{"compound": "Ce(NH2)N (210) surface", "space_group": "P21", "method": "r²SCAN+rVV10", "surface energy σ [J/m^2]": 0.71}
{"compound": "CsInHf2O6", "space_group": "P-1", "method": "HSE", "theoretical Eg (direct) [eV]": 5.42}
{"compound": "NaZnAsO4", "space_group": "P63", "method": "a hybrid's calculation of manganese's light (HSE06 ΔSCF on r²SCAN+U's structure, scaled to measurement)", "luminescence energy of divalent manganese [eV]": 2.17}
{"compound": "defect chalcopyrite HgAl2Se4", "method": "vdW-DF-cx", "ρ [g/cm^3]": 5.33, "energy relative to competing phases [meV/atom]": -14, "experimental value": "HgAl2Se4 (spinel, Fd-3m): density 6.06 g/cm³ (metastable high-pressure phase, X-ray density)"}
{"compound": "HfO2: the (−111) surface of monoclinic HfO2 with 2 F and 1 H added, structure a11802", "method": "r²SCAN", "E_rel (start = 0) [eV]": -0.50}
{"compound": "Be9Te6Se2Br2", "space_group": "Pmm2", "method": "r²SCAN with spin-orbit coupling", "r2SCAN spin splitting at the valence band maximum [meV]": 0.000, "Rashba parameter at the VBM (r2SCAN) [eV Å]": 0.03, "conduction-band-edge spin splitting calculated with r²SCAN [meV]": 0.000, "Rashba parameter at the conduction band minimum (r2SCAN) [eV Å]": 0.01, "r2SCAN VBM valley splitting [meV]": 0.000}
{"compound": "CuAlSiTe4", "space_group": "I-4", "system": "gap: HSE06, wavelength: 589, thickness: 500", "method": "an independent-particle absorption spectrum (r²SCAN+rVV10, shifted to HSE06's gap)", "theoretical offset of the absorption edge above Eg [eV]": 0.38, "index of refraction at 589 nm": 3.34, "optical birefringence at 589 nm": 0.464}
{"compound": "NaNbB2O6", "space_group": "P21", "method": "r²SCAN", "self-trapping energy of the electron polaron [eV]": 0.87, "self-trapped electron level depth [eV]": 1.89, "depth of the self-trapped electron level on Nb [eV]": 1.89}